crystal	symmetry	case	experimental value	functional	remark	vacuum work function [eV]
CrSi₄W(100) surface	C2/m	3.8 Å thick film	-	rev-vdW-DF2	doubtful	4.50
AlBi₂In₃Sb₂	Fmm2	nanosheet, thickness 1 layer	-	vdW-DF2	doubtful	4.19
Sc₂Se₂Te	-	neutral Te-site vacancy in a sheet, calculated in a cell of 35 atoms	-	DFT-PBEsol	doubtful	5.09
HfS₃SeSn	-	nanosheet	-	DFT-PBE	-	6.25
S₂Ta	R-3m	nanosheet, 2L	S2Ta (P63/mmc): work function 5.6 eV	DFT-PBEsol	-	5.16
L12 Ni3Fe	Pm-3m	(111) surface, 8.1 Å film	-	DFT-PBEsol	-	5.18
AuCdSb(110) surface	F-43m	7.1 Å thick film	-	DFT (LDA)	-	4.70
CIY	C2/m	nanosheet, 2L	-	RPBE	-	4.23